Simulation summary

Within r²SCAN+rVV10, Hf2TaS2Se4 in P3m1 (-1.6% uniaxial strain along [0001]) is found to have an average volume per atom of 22.9 Å³/atom.

trigonal InGa2TeSe2 in P3m1 (-1% (0001) biaxial strain) was studied in rev-vdW-DF2, where its average volume per atom equals 28.1 Å³/atom.

CsCl-type iron monosilicide was studied in PET-OMAD-S (machine-learned potential), where its average volume per atom equals 10.2 Å³/atom.

Within PET-OMAD-S (machine-learned potential), triclinic Si4CSn2Ge in P1 (Cm ordering, 67% unlike pairs) is found to have an average volume per atom of 20.4 Å³/atom.

tetragonal TaNb6 in I4/mmm was studied in GFN1-xTB (tight binding), where its average volume per atom equals 18.8 Å³/atom.

hexagonal HfNbGe2 in P-6m2 (5 GPa) was studied in r2SCAN meta-GGA, where its average volume per atom equals 18.3 Å³/atom.

monoclinic CaPbAl2O5 in Cm was studied in MACE-MPA-0 (machine-learned potential), where its average volume per atom equals 12.4 Å³/atom.

Within r2SCAN meta-GGA, tetragonal PdIn5 in P4/mmm (uniaxial strain ε = -0.75% along [110]) is found to have an average volume per atom of 25.1 Å³/atom.

trigonal AgCu8 in P-31m was studied in EAM (force field), where its average volume per atom equals 12.5 Å³/atom.

Within OFR2, rhombohedral Fe3Si2 in R-3m is found to have an average volume per atom of 12.2 Å³/atom.

cubic Rb2AgLaCl6 in Fm-3m (-1.5% (110) biaxial strain) was studied in DFT (PBEsol), where its average volume per atom equals 30.9 Å³/atom.

trigonal CdZn5Te6 in P3m1 was studied in Stillinger-Weber (force field), where its average volume per atom equals 29.3 Å³/atom.

Within PET-MAD-S 1.6 (machine-learned potential), Rb2Zn2PAs in P3m1 is found to have an average volume per atom of 29.2 Å³/atom.

Within rVV10, hexagonal graphite (carbon) is found to have an average volume per atom of 8.9 Å³/atom. When it is measured, the volume is 8.82 Å³/atom (diffraction).

Within HSE06+D3(BJ), monoclinic C4Cl2F6Te in C2/c is found to have an average volume per atom of 17.4 Å³/atom.

tetragonal Fe5CoRh2 in I4/mmm (-2.25% (001) biaxial strain) was studied in CHGNet 0.3.0 (machine-learned potential), where its average volume per atom equals 12.6 Å³/atom.

Within SevenNet-0 (machine-learned potential), Ba3HfZr2Sb6 in C2/m is found to have an average volume per atom of 33.2 Å³/atom.

Within MS0, hexagonal MnP2 (manganese diphosphide) in P6/mmm (remark: not the ground state; doubtful: this method may have relaxed the cell to another structure than the given one) is found to have an average volume per atom of 15.8 Å³/atom.

Within r2SCAN meta-GGA, NiIrCu6 in P4/mmm (-1% biaxial strain in the (001) plane) is found to have an average volume per atom of 11.7 Å³/atom.

Within PET-OMat-S (machine-learned potential), orthorhombic Fe3AlB4 in Pmmm is found to have an average volume per atom of 8.4 Å³/atom.

Within DFT-LDA, rocksalt strontia is found to have an average volume per atom of 16.4 Å³/atom. When it is measured, the volume is 14.99 Å³/atom (diffraction).

Within PET-OMAD-S (machine-learned potential), tetragonal Mg4InSe5 in I4/mmm is found to have an average volume per atom of 21.2 Å³/atom.

Within r2SCAN meta-GGA, rhombohedral MgFeC2O6 in R-3 is found to have an average volume per atom of 9.4 Å³/atom.

rhombohedral Al7As5Sb2 in R3m was studied in PET-OMAD-S+D3(BJ) (machine-learned potential), where its average volume per atom equals 23.8 Å³/atom.

chalcopyrite AGSe (4 GPa) was studied in DFT (PBEsol), where its average volume per atom equals 22.9 Å³/atom. As measured, AgGaSe2 (I-42d) at ambient pressure has a volume of 24.26 Å³/atom (diffraction).

Within DFT (PBEsol), orthorhombic GeBi2S2Te2 in Pmm2 (0.5 GPa) is found to have an average volume per atom of 28.4 Å³/atom.

Within Stillinger-Weber (force field), hexagonal Hg3S2Se in P63mc (+3% (0001) biaxial strain) is found to have an average volume per atom of 26.9 Å³/atom.

orthorhombic Ti2Ta3V3 in Immm was studied in DFT (PBEsol), where its average volume per atom equals 15.6 Å³/atom.

Within PET-OMat-S (machine-learned potential), orthorhombic Sc5SbBi4 in Immm is found to have an average volume per atom of 27.1 Å³/atom.

Within r2SCAN meta-GGA, rhombohedral Cd5Hg2S7 in R3m is found to have an average volume per atom of 25.7 Å³/atom.

Within r2SCAN meta-GGA, rhombohedral HgIn4As4Te in R3m is found to have an average volume per atom of 29.8 Å³/atom.

Within DFT (PBEsol), Pb2HfO4 in I4/mmm is found to have an average volume per atom of 15.2 Å³/atom.